Calculated properties

PBEsol+DMFT predicts that a Zn dopant on a Ti site in Ti2Ag (#139) (1 in 18) has a largest lasting moment of a d shell in the paramagnet of 0.149 μB and a largest instantaneous moment of a d shell of 1.692 μB.

MS-PBEl gives an atomically thin sheet of Mo5Se9Te (#8) (1 layer) a calculated smallest direct gap of 1.457 eV. When MoSe1.8Te0.2 (alloy, P63/mmc) is measured, the optical gap is 1.49 eV (1 layer, photoluminescence peak).

r²SCAN+D3(BJ) gives KN2O2SF5 (#11) (remark: doubtful) a lattice constant c of 10.57 Å.

BEEF-vdW predicts that Sb substituting for As in Sc4GeAsTe2 (P2/m) (1 in 4) has a density of states within about 0.4 eV of the Fermi level of 0.376 states/eV per atom.